DFT results

| compound | space group | case | theory | remark | result | measured |
|---|---|---|---|---|---|---|
| Pd3Te2 | R32, #155 | neutral Pd-on-Te antisite (PdTe), 35-atom supercell, Pd-rich conditions | TM | doubtful: it includes the strain energy of another functional's geometry | formation energy 2.28 eV | - |
| Au2PdSn | I-4m2, #119 | - | PBEsol | - | Θ_D (elastic) 148.4 K | - |
| Pt | Fm-3m | - | r2SCAN | - | average volume per atom 15.3 Å³/atom | volume 15.09 Å³/atom (diffraction) |
| germanium disulfide | Fdd2, #43 | - | HSE06 | - | calculated largest E_g near the Fermi energy 3.538 eV; calculated E_LUMO − E_HOMO 3.538 eV | GeS2 (phase not stated): band gap 3.4 eV |